Computed values

formula	space group	case	functional	remark	result	observed
SnPbS2	P4/mmm	-	SevenNet-0 (machine-learned potential)	-	VRH shear modulus G 21.38 GPa; Hill-averaged Young's modulus 56.35 GPa; formation energy referenced to the Fm3̄m phases of PbS and SnS 2.488 meV atom⁻¹; Poisson's ratio from the Hill-averaged bulk and shear moduli 0.318; longitudinal wave velocity of the polycrystalline aggregate 3.582 km s⁻¹; S-wave velocity of the polycrystalline material 1.852 km s⁻¹	-
rocksalt chromium(III) nitride (110)	-	7.2 Å thick film	PBEsol	not the ground state; doubtful	surface formation energy 1.64 J m⁻²	-
PtSTe (112̄0)	P3m1, No. 156	7.7 Å thick film	PBE	-	average nearest-neighbour interatomic distance 2.445 Å; z_max − z_min of the slab's atomic positions 6.230 Å; min. internuclear distance 2.295 Å	-
Na₄Ag₃AuTe₂Se₂	Fmm2, No. 42	-	PBEsol	-	density ρ 6.189 g cm⁻³; average nearest-neighbour interatomic distance 2.874 Å; unit-cell edge length a 8.672 Å; b lattice parameter 8.695 Å; unit-cell edge length c 14.60 Å; avg. distance from Ag to its 12 NNs 3.051 Å	-
L12 Fe₃Ge (111)	-	4.1 Å thick film	PBEsol	-	average nearest-neighbour interatomic distance 2.449 Å; z_max − z_min of the slab's atomic positions 2.531 Å; min. internuclear distance 2.411 Å	-
YScInN3	P3m1	(11-20) surface, 6.7 Å film	revPBE	-	EA 2.39 eV	-
IrTe2	P-3m1	-	LDA	-	mean atomic volume 23.1 A^3/atom	IrTe2 (C2): volume = 23.77 Å³/atom (100 K, diffraction)
Pt₂GeSi	Pmc2₁, No. 26	neutral germanium vacancy (V_Ge), supercell size: 32 atoms, reference: pure elements	LDA	doubtful	formation energy E_f 1.00 eV	-
BeZn₃S₃Se	Cm, No. 8	-	PBEsol	-	unit-cell edge length a 6.493 Å; b lattice parameter 3.748 Å; unit-cell edge length c 12.51 Å; density ρ 4.213 g cm⁻³; average nearest-neighbour interatomic distance 2.274 Å; avg. distance from Se to its 4 NNs 2.335 Å	-
Mg₂Zn₂SnSiO₈	Imm2, No. 44	-	PBEsol	-	average electron effective mass 0.28 m_0	-
BaSrZrRuO₆	Pmmm, No. 47	-	LDA	-	magnetic moment per atom 0.04 μB per atom	-
ZnGeCSe	R3m, No. 160	-	PET-OMAD-S (machine-learned potential)	-	VRH shear modulus G 58.76 GPa; Hill-averaged Young's modulus 147.8 GPa; elastic stiffness constant C11 188.6 GPa; elastic stiffness constant C12 50.81 GPa; elastic stiffness constant C13 50.92 GPa; elastic stiffness constant C33 237.0 GPa	-
BaPtSb	P6̄m2, No. 187	neutral antimony vacancy (V_Sb), supercell size: 24 atoms, reference: pure elements	PET-OMat-S (machine-learned potential)	-	formation energy E_f 2.41 eV	-
RuCo2NiSi8	P2/m	-	PBEsol	-	calculated E_gap 0.00 eV	-
Cd₃SeTe₂ (112̄0)	P3m1, No. 156	9.2 Å thick film	HSE06@PBE	-	EA 3.95 eV	-
NaIn	Fd-3m	(001) surface, 9.3 Å film	LDA	doubtful: it includes the strain energy of another functional's geometry	surface formation energy 0.61 J m⁻²	-
ZnSnAs₂ (zinc tin diarsenide)	P3m1, No. 156	-	PET-MAD-S 1.6 (machine-learned potential)	-	mean atomic volume 25.5 A^3/atom	ZnSnAs2 (I-42d): volume = 25.04 Å³/atom (diffraction)
HfZr₂TiN₄	Pmm2, No. 25	-	PBE	-	unit-cell edge length a 3.186 Å; b lattice parameter 4.514 Å; unit-cell edge length c 6.375 Å	-
MgZnO₂	Pmc2₁, No. 26	-	HSE06@PBE	-	calculated E_gap 3.74 eV	Mg0.5Zn0.5O (alloy): band gap = 4.5 eV (film, metastable solid solution)
Ge₃C	P6₃mc, No. 186	neutral copper interstitial defect (Cuᵢ), periodic cell with 32 atoms	PBEsol	-	greatest distance moved by any host atom 0.483 Å	-
GaP (gallium monophosphide)	-	arsenic incorporated on the phosphorus sublattice (As_P), site fraction 1/16	PBE	-	substitution energy E_sub 0.21 eV	-
GaAlNAs (112̄0)	R3m, No. 160	7.1 Å thick film	revPBE	-	VBM depth below vacuum 4.67 eV	-
anatase (titanium(IV) oxide)	-	(110) face, 5.3 Å thick film	PBE	-	VBM depth below vacuum 7.22 eV	TiO2 (anatase, I41/amd): ionisation energy = 7.3 eV (valence band maximum relative to vacuum)
MoFeCuMg (110)	P4mm, No. 99	7.5 Å thick film	PET-OMat-S (machine-learned potential)	-	surface formation energy 1.45 J m⁻²	-